Calculated properties

r²SCAN-L gives Ti3GaC (Pm-3m) (-1.5% biaxial strain in the (001) plane) a V/N of 13.9 Å³ per atom.
hybrid DFT (HSE06) gives Be₂ZnCd₂SSe₄ (Cc) (P1 ordered phase, 58% dissimilar pairs) a V/N of 21.9 Å³ per atom.
DFT (LDA) predicts that TiOsFeAl (F4̄3m) has a V/N of 12.7 Å³ per atom.
MACE-MPA-0 (machine-learned potential) predicts that Pb5Mg2Se2Te5 (R3m) has a V/N of 31.3 Å³ per atom.
hybrid DFT (HSE06) predicts that Cd₄HfSiO₈ (P2/m) has a V/N of 12.0 Å³ per atom.
vdW-DF-cx gives SrMgGa₄ (P6̄m2) a V/N of 21.2 Å³ per atom.
hybrid DFT (HSE06) predicts that MgAl₂Se₄ (Ima2) (C2 ordering) has a V/N of 25.1 Å³ per atom.
DFT (r2SCAN) gives Cs2PtCl4IBr (I4mm) a V/N of 33.2 Å³ per atom.
DFT (r2SCAN) predicts that Pt₂CoPdNi₄Si₄ (Pmm2) has a V/N of 12.2 Å³ per atom.
vdW-DF-cx gives PtNi₂Si₄ (R3̄m) a V/N of 13.7 Å³ per atom.
PET-OMat-S (machine-learned potential) gives NbRuCo₄ (F4̄3m) a V/N of 12.4 Å³ per atom.
DFT (r2SCAN) gives In₄AlP₄As (R3m) a V/N of 25.1 Å³ per atom.
HSE12s gives CoAl₈ (I4/mmm) a V/N of 14.9 Å³ per atom.
DFT-PBEsol predicts that Ti₄CdAg (Pmmn) has a V/N of 17.1 Å³ per atom.
rev-vdW-DF2 predicts that 2H-WSSe (P6₃mc) has a V/N of 18.9 Å³ per atom.
MACE-MPA-0 (machine-learned potential) predicts that Mn4Fe3Al (Immm) has a V/N of 11.4 Å³ per atom.
r²SCAN+rVV10 gives Mn₃Sn (Pm3̄n) (remark: not the ground state) a V/N of 16.6 Å³ per atom. Measurements on Mn3Sn (P63/mmc) find a volume of 15.77 Å³/atom (diffraction).
rMS-RPBEl gives BaZnSi (P63/mmc) a V/N of 27.3 Å³ per atom. When BaZnSi (P63/mmc) is measured, the volume is 26.90 Å³/atom (diffraction).
PET-OMat-S (machine-learned potential) gives Fe₇Pb (I4/mmm) a V/N of 13.1 Å³ per atom.
hybrid DFT (HSE06) predicts that Ca₂AlNbO₆ (C2/m) has a V/N of 11.1 Å³ per atom.
PET-MAD-S 1.6 (machine-learned potential) gives MgCdZn2Te4 (Amm2) a V/N of 31.3 Å³ per atom.
DFT (r2SCAN) predicts that Fe₁₁Si (Cmmm) (P = 9 GPa) has a V/N of 11.0 Å³ per atom.
DFT-PBEsol predicts that ScTaO₄ (P1) has a V/N of 11.7 Å³ per atom.
DFT-PBEsol gives Au₅Ni₄ (C2/m) a V/N of 14.1 Å³ per atom.
SevenNet-0 (machine-learned potential) gives RhFeNi₂O₆ (R3) (R3 ordered phase, 50% dissimilar pairs) a V/N of 10.5 Å³ per atom.
r²SCAN+rVV10 predicts that Nb2WVO8 (Cmmm) (remark: not the ground state) has a V/N of 11.2 Å³ per atom.
DFT (LDA) gives Sc4As2PSe (P4/mmm) a V/N of 18.8 Å³ per atom.
DFT-PBEsol predicts that Ba₂SrAl₂SnO₉ (P3̄m1) (ε_biax = +2.25% in the (0001) plane) has a V/N of 12.6 Å³ per atom.
DFT (LDA) predicts that Sn₂S₃Se (Pm) has a V/N of 22.3 Å³ per atom.
DFT-PBEsol gives CuCoP₂O₇ (C2) (P = 16 GPa) a V/N of 9.6 Å³ per atom. In experiments on CuCoP2O7 (P1) at ambient pressure, the volume is 10.79 Å³/atom (293 K, diffraction).
r²SCAN+SOC predicts that wurtzite ZnPo (ε_biax = +2% in the (0001) plane) has a V/N of 33.0 Å³ per atom. Measurements on unstrained ZnPo (F-43m) find a volume of 31.39 Å³/atom (diffraction).
DFT-PBEsol predicts that Ti₃Rh₆SnGe₂ (Immm) has a V/N of 14.3 Å³ per atom.